First-principles data

Q: What does PBEsol+SOC give for FeCo2Al [Fm-3m]?
A: The density of states within about 0.4 eV of the Fermi level is 0.492 states/eV per atom, the largest spin moment on one atom is 2.701 μB and the largest orbital moment on one atom, in size is 0.051 μB.
Measurements on CoFe0.5Al0.5 (Pm-3m) find an ordered moment of 2.68 μB (film, 10 nm, for Fe, 300 K, XMCD sum rules).

Q: What does optB88-vdW give for orthorhombic SrCo2Ga [Pmmn] (remark: doubtful: the average over energy may be far from the value at the Fermi level itself, and can even change the other way)?
A: The density of states within about 0.4 eV of the Fermi level is 0.846 states/eV per atom.